Calculated properties

ScSbGe2Se5 [P3m1]
functional: LDA
theoretical VBM–CBM gap: 0.4 eV

TiNbN2 [#141], (001) facet, slab thickness = 8.6 Å
functional: optB88-vdW
theoretical VBM–CBM gap: 0.0 eV

3R-MoS2 [R3m]
functional: HSE06
theoretical VBM–CBM gap: 1.3 eV

pyrite-type ZnSe2, (110) facet, slab thickness = 6.6 Å
functional: PBE0@PBE
theoretical VBM–CBM gap: 2.4 eV

NiCu3 [#166], (11-20) facet, slab thickness = 6.2 Å
functional: r²SCAN
theoretical VBM–CBM gap: 0.0 eV
experimental value: bulk Cu0.75Ni0.25 (alloy, Fm-3m): band gap = 0 eV (metallic, no gap)

rhombohedral CrBr3
functional: LDA
theoretical VBM–CBM gap: 1.1 eV
experimental value: optical gap = 1.48 eV (1.6 K, photoluminescence)

GeSb2SeTe3 [#160], sheet, 1-layer-thick film
functional: LDA
theoretical VBM–CBM gap: 0.3 eV

Rb2LiRhCl6 [#164]
functional: PBE0@PBE
theoretical VBM–CBM gap: 4.1 eV

ordered TlAlPSb0.5As0.5 [#6]
functional: r²SCAN
theoretical VBM–CBM gap: 0.0 eV

antifluorite Li2S
functional: SCAN
theoretical VBM–CBM gap: 3.9 eV

trigonal Te, (0001) facet, slab thickness = 6.0 Å
functional: PBE
theoretical VBM–CBM gap: 0.4 eV
experimental value: bulk Te (P3121): band gap = 0.32 eV (298 K)

Na2Au [#140], (100) facet, slab thickness = 11.1 Å
functional: r2SCAN+SOC
theoretical VBM–CBM gap: 0.0 eV

TaW, (100) film, approximately 10 Å thick
functional: r²SCAN
theoretical VBM–CBM gap: 0.0 eV

rock salt ScN [#225], (110) facet, slab thickness = 11.1 Å
functional: AM05
theoretical VBM–CBM gap: 0.0 eV
experimental value: bulk ScN (Fm-3m): band gap = 0.9 eV

Cd9Zn2HgS12 [Cm]
functional: PBE0@PBE
theoretical VBM–CBM gap: 2.8 eV

M-type LuTaO4 [#15], (010) facet, slab thickness = 16.3 Å
functional: HSE06@PBE
theoretical VBM–CBM gap: 5.4 eV

As2Sb2SeTe5 [Pm], sheet, 1 layer
functional: HSE06
theoretical VBM–CBM gap: 1.0 eV

CsTlP2S6 [Imm2]
functional: PBE
theoretical VBM–CBM gap: 1.6 eV

Cd3ZnSe2Te2 [Cm], (010) surface, 4.4 Å film
functional: HSE06@PBE
theoretical VBM–CBM gap: 2.7 eV

Ga4SeS3 [Cm], sheet, 3 layers
functional: PBE0@PBE
theoretical VBM–CBM gap: 3.2 eV

Mg6SiSnGe [#44]
functional: HSEsol
theoretical VBM–CBM gap: 0.5 eV

CaMgC4 [#8], (010) facet, slab thickness = 5.5 Å
functional: HSE06@PBE
theoretical VBM–CBM gap: 3.7 eV

Li5In4, (0001) film, ~9 Å thick ({111} of the parent cubic lattice), outermost Li replaced by Na
functional: LDA
theoretical VBM–CBM gap: 0.0 eV

γ-Ge3N4
functional: HSE06@PBE
theoretical VBM–CBM gap: 3.4 eV